First-principles data

Calculations on CaRhIn₂ (space group Cmcm, no. 63) with r2SCAN meta-GGA yield an average volume per atom of 22.3 Å³/atom.

With PET-OMat-S (machine-learned potential), we obtain for RhIn₃ (space group P4₂/mnm, no. 136) ((110) in-plane biaxial strain of +0.75%) an average volume per atom of 23.2 Å³/atom.

With PET-OMat-S (machine-learned potential), we obtain for Li₁₀Zn₄O₉ (space group P4₂/nmc, no. 137) ((001) in-plane biaxial strain of +0.5%) an average volume per atom of 9.9 Å³/atom.

With r2SCAN meta-GGA, we obtain for MnNi5 (space group P-62m) (-2.25% biaxial strain in the (0001) plane) (remark: doubtful) an average volume per atom of 10.6 Å³/atom.

With r2SCAN+D3(BJ), we obtain for LuInCl₆ (space group C2, no. 5) an average volume per atom of 27.4 Å³/atom.

Calculations on ordered In₀.₁₂₅Ga₀.₈₇₅Se₀.₆₂₅S₀.₃₇₅ (space group P3m1, no. 156) (at 4.5 GPa) with r2SCAN+D3(BJ) yield an average volume per atom of 21.6 Å³/atom.

With GGA-PBEsol, we obtain for LiMnIrO₆ (space group P3̄1m, no. 162) an average volume per atom of 10.4 Å³/atom.

With GGA-PBEsol, we obtain for Lu3PdNi2 (space group P4/mmm) (-1% biaxial strain in the (100) plane) an average volume per atom of 17.7 Å³/atom.

Calculations on CsMn₂F₅ (space group Imma, no. 74) with PBE+U yield an average volume per atom of 18.6 Å³/atom.

Calculations on Ru₈Si (space group I4/mmm, no. 139) (+1.2% axial strain in the [110] direction) with PET-OMat-S (machine-learned potential) yield an average volume per atom of 13.8 Å³/atom.

Experiment gives TaNi3 (Pmmn) a volume of 12.22 Å³/atom (diffraction). Calculations on TaNi₃ (space group Pm3̄m, no. 221) with mBEEF yield an average volume per atom of 11.9 Å³/atom.

Calculations on AgCu2SbTe4 (space group I-42m) with r2SCAN meta-GGA yield an average volume per atom of 29.5 Å³/atom.

Calculations on FeCoPd₂ (space group Pmmm, no. 47) with SevenNet-l3i5 (machine-learned potential) yield an average volume per atom of 13.4 Å³/atom.

Experiment gives ZnPtF6 (R-3) a volume of 12.37 Å³/atom (diffraction). With GGA-PBEsol, we obtain for ZnPtF₆ (space group R3̄, no. 148) an average volume per atom of 12.3 Å³/atom.

Calculations on Ba4SbTe2I (space group P2) with PET-OMat-S (machine-learned potential) yield an average volume per atom of 45.4 Å³/atom.

Calculations on TiFeNiZn (space group F4̄3m, no. 216) with GGA-PBEsol yield an average volume per atom of 11.9 Å³/atom.

Calculations on ordered In₀.₈₇₅Al₀.₁₂₅As (space group Amm2, no. 38) with r2SCAN meta-GGA yield an average volume per atom of 27.7 Å³/atom.

Calculations on Sr4RhAg3 (space group R-3m) with vdW-DF-C09 yield an average volume per atom of 26.3 Å³/atom.

With GGA-PBEsol, we obtain for AgCd₅ (space group I4/mcm, no. 140) an average volume per atom of 21.2 Å³/atom.

With rev-vdW-DF2, we obtain for TiSOCl₆ (space group P1̄, no. 2) ((001) in-plane biaxial strain of -3%) an average volume per atom of 23.4 Å³/atom.

With HSE06 hybrid DFT, we obtain for Cs2NiTeO6 (space group P-3m1) (at 4 GPa) an average volume per atom of 16.7 Å³/atom.

Calculations on MgPb₃S₄ (space group R3̄m, no. 166) with PET-OMAD-S (machine-learned potential) yield an average volume per atom of 23.6 Å³/atom.

Calculations on C₄Cl₃CoO₄Ge (space group R3, no. 146) (at 1.5 GPa) with r2SCAN+D3(BJ) yield an average volume per atom of 17.2 Å³/atom.

With r2SCAN meta-GGA, we obtain for ordered In₀.₇₅Al₀.₁₂₅Ga₀.₁₂₅P (space group Amm2, no. 38) an average volume per atom of 24.3 Å³/atom.

With PET-MAD-S 1.6 (machine-learned potential), we obtain for Pb₄HgTe₅ (space group I4/mmm, no. 139) ((001) in-plane biaxial strain of +1%) an average volume per atom of 34.5 Å³/atom.

When MoN (P63mc) is measured, the volume is 10.01 Å³/atom (diffraction). Calculations on MoN (space group P63/mmc) with GGA-PBEsol yield an average volume per atom of 9.8 Å³/atom.

Calculations on tantalum arsenide (space group I4₁md, no. 109) with HSE06 hybrid DFT yield an average volume per atom of 17.2 Å³/atom.

With HSE06 hybrid DFT, we obtain for NpSi₃ (space group P4/mmm, no. 123) an average volume per atom of 16.8 Å³/atom.

Calculations on CH₇P₇O₄ (space group Pc, no. 7) ((100) in-plane biaxial strain of -1%) with r2SCAN+D3(BJ) yield an average volume per atom of 14.2 Å³/atom.

Calculations on rock-salt hafnium carbide (space group Fm3̄m, no. 225) with GGA-PBEsol yield an average volume per atom of 12.3 Å³/atom.

Calculations on Zr₂PbP (space group P6₃/mmc, no. 194) with r2SCAN meta-GGA yield an average volume per atom of 21.8 Å³/atom.

Measurements on HgV2O6 (Pbca) find a volume of 11.81 Å³/atom (diffraction). With GGA-PBEsol, we obtain for mercury(II) metavanadate (space group Amm2, no. 38) an average volume per atom of 17.8 Å³/atom.